Calculated properties

compound	symmetry	method	E$_{g}$^dir (evGW₀) [eV]	experiment
LiLa2TaO6	P21/c	evGW0 from r2SCAN	7.14	-
MgTe	P63/mmc	evGW0 from r2SCAN	2.29	MgTe (F-43m): band gap 3.67 eV (2 K)
Hf$_{2}$N$_{2}$Te	Cmc2$_{1}$, no. 36	evGW0 from r2SCAN	2.92	-
TaMgLaCaO$_{6}$	Pc, no. 7	evGW0 from r2SCAN	7.39	-
lithium metathiogermanate (Li$_{2}$GeS$_{3}$)	Cmc2$_{1}$, no. 36	evGW0 from r2SCAN	4.85	-
Hf$_{2}$ON$_{2}$	R-3m, no. 166	evGW0 from r2SCAN	3.85	-
MgAl2Te4	I-4	evGW0 from r2SCAN	3.66	-